* Cu₃SbS₄ (space group P4̄3m): DFT (PBEsol) (remark: without LO-TO splitting) maximum zone-center phonon frequency (no LO-TO splitting) 311 cm^-1; vs expt.: Cu3SbS4 (I-42m): highest zone-centre phonon 344 cm⁻¹ (film, Raman)
* La₂GeTiO₆ (space group R3̄): MACE-MPA-0 (machine-learned potential) Hill shear modulus 33.97 GPa, isotropic Young's modulus in the Voigt–Reuss–Hill (VRH) scheme 93.49 GPa, elastic tensor component C11 220.9 GPa, elastic tensor component C12 138.5 GPa, elastic tensor component C13 69.19 GPa, elastic tensor component C33 170.6 GPa
* AgLa₂LiO₂Se₂ (space group P4̄m2): DFT (PBEsol) (remark: without LO-TO splitting) maximum zone-center phonon frequency (no LO-TO splitting) 444 cm^-1
* InAlO3 (space group C2/m): r²SCAN+D3(BJ) effective mass of electrons 0.30 m_e